Within DFT-PBE, Mo4Ta (R-3m, no. 166) is found to have an E_f of 0.3 eV per atom. Hf3TiB4 (Cmmm) (at 12 GPa) was studied in DFT (r2SCAN), where its V/N equals 13 Å³ per atom. Mg3Tm (Pm-3m) was studied in PBE+U, where its near-Fermi-level density of states (DOS, window half-width ≈ 0.2 eV) equals 0.717 states/eV per atom, its average Fermi velocity equals 6.483 10⁵ m/s, its spin polarization ratio near the Fermi energy equals 0.61 % and its largest single-site spin moment (m_max) equals 1.028 μB. CuSr2S3 (P-6, no. 174) was studied in DFT-PBE, where its near-Fermi-level density of states (DOS, window half-width ≈ 0.2 eV) equals 0.650 states/eV per atom, its spin polarization ratio near the Fermi energy equals -39.53 % and its largest single-site spin moment (m_max) equals 0.333 μB. Sc5GaN6 (P-6m2, no. 187) (+3% strain along the [0001] axis, no transverse cell relaxation) was studied in DFT-PBEsol, where its theoretical VBM–CBM gap equals 1.0 eV. Within DFT-PBEsol, Ni2Pt (I4/mmm, no. 139) (with the lattice vectors of FeNi2) is found to have an average distance from each atom to its closest neighbor of 2.390 Å and an average distance from the Pt site to its 12 nearest neighbors of 2.509 Å. Within PET-OMat-S (machine-learned potential), W3TaSi8 (Immm, no. 71) is found to have a VRH shear modulus G of 151.6 GPa, an E_Hill of 364.8 GPa, a Poisson's ratio (Voigt–Reuss–Hill average) of 0.204, an isotropic aggregate V_P of 6.547 km/s, a polycrystalline transverse sound velocity of 3.994 km/s and a Debye temperature from elastic constants of 545.7 K. Within GFN1-xTB (tight binding), hcp Ru (P63/mmc, no. 194) is found to have a VRH shear modulus G of 148.5 GPa, an E_Hill of 362.7 GPa, an elastic stiffness coefficient c11 of 414.8 GPa, an elastic stiffness coefficient c12 of 113.7 GPa, an elastic stiffness coefficient c13 of 105.5 GPa and an elastic stiffness coefficient c33 of 471.5 GPa. In experiments on it, the shear modulus is 170 GPa (hcp, 298 K, annealed), the Young's modulus is 414 GPa (annealed), the C11 is 569.9 GPa (hcp, single crystal, 173 K), the C12 is 187.8 GPa (hcp), the C13 is 175 GPa (single crystal, 295 K, picosecond acoustics) and the C33 is 640.5 GPa (hexagonal, single crystal, 293 K, ultrasonic).